{"formula": "orthorhombic yttrium niobate", "sg": "Cmmm", "experiment": "YNbO4 (C2/c): volume 12.22 Å³/atom (diffraction)", "xc": "PET-OMAD-S (machine-learned potential)", "average volume per atom [Å^3/atom]": 13}